Compound	Symmetry	Case	measured	Theory	Calculated smallest direct gap [eV]
Sc5YN6	#164	-	-	MN15-L	1.317
NaRhTe2	#164	-	-	HSE06	1.137
ZnTe	F-43m	+1.5% shear strain between [110] and [001]	unstrained ZnTe (sphalerite, F-43m): band gap = 2.25 eV (at Γ)	GLLB-SC	1.892
ZnHfN2	#141	-	-	DD-RSH-CAM	2.794
Be5CdTe6	#157	-	-	r2SCAN	2.752
PbHgBr2I2	#12	-	-	r2SCAN+D3(BJ)	1.973
Ca2SnO4	#55	-	band gap = 5.05 eV	r2SCAN+rVV10	3.499
tetragonal Ba2YTaO6	-	-	Ba2YTaO6 (Fm-3m): band gap = 4.6 eV (powder, diffuse reflectance)	HSE06	5.121
MgZn2O3	#156	at 5 GPa	MgZn2O3 (alloy, P63mc): band gap = 3.99 eV (film, optical transmission)	HSE06	3.066
Sn4TiS4Se6	#156	+2.25% biaxial strain in the (0001) plane	-	optB88-vdW	0.310
BaSr2CdTe4	#10	-	-	MN15	2.405
cubic Mg2Si	-	at 1.5 GPa	Mg2Si (Fm-3m) at ambient pressure: smallest direct gap = 2.17 eV (roughly, at 77 K, by reflectivity)	HSE12s	2.682
Tl3In2Cl2Br3	Cm	+1.2% biaxial strain in the (001) plane	-	RS-DDH	3.182
titanite-type CaGe2O5	#15	-	-	LDA	2.723
PbSiO3	#221	-	-	rMS-RPBEl	3.374
Cd4Mg2STe5	P3m1	-	-	r2SCAN	1.389
CsKRb2Mg4P4	#107	+1% biaxial strain in the (100) plane	-	HSE06	2.237
PbTiO3	#221	on the lattice of PbWO3	-	HSE12	3.174
InAl5AsSb5	#156	at 1.5 GPa	-	PBEsol	0.567
In2AlGaS4	#5	-	-	LDA	1.259
AlBN2	#156	+0.5% biaxial strain in the (0001) plane	-	HSEsol	6.464
CaBiAsO6	#149	+1% biaxial strain in the (11-20) plane, other dimensions held	-	HSE06	3.304
Cl3F	Cmc21	at 8 GPa	-	PBEsol+D3	1.641
CdHg2ZnTe4	#115	-	-	evGW0@r2SCAN	0.758